Ag$_6$MgCl$_8$ (space group Fm-3m, no. 225) by PBEsol (remark: without LO-TO splitting) → top zone-centre optical mode 261 cm⁻¹
fcc silver, at a pressure of 3 GPa by r2SCAN → volume per atom 17 Å^3/atom [experimental value: Ag (Fm-3m) at ambient pressure: volume 17.05 Å³/atom (293 K, diffraction)]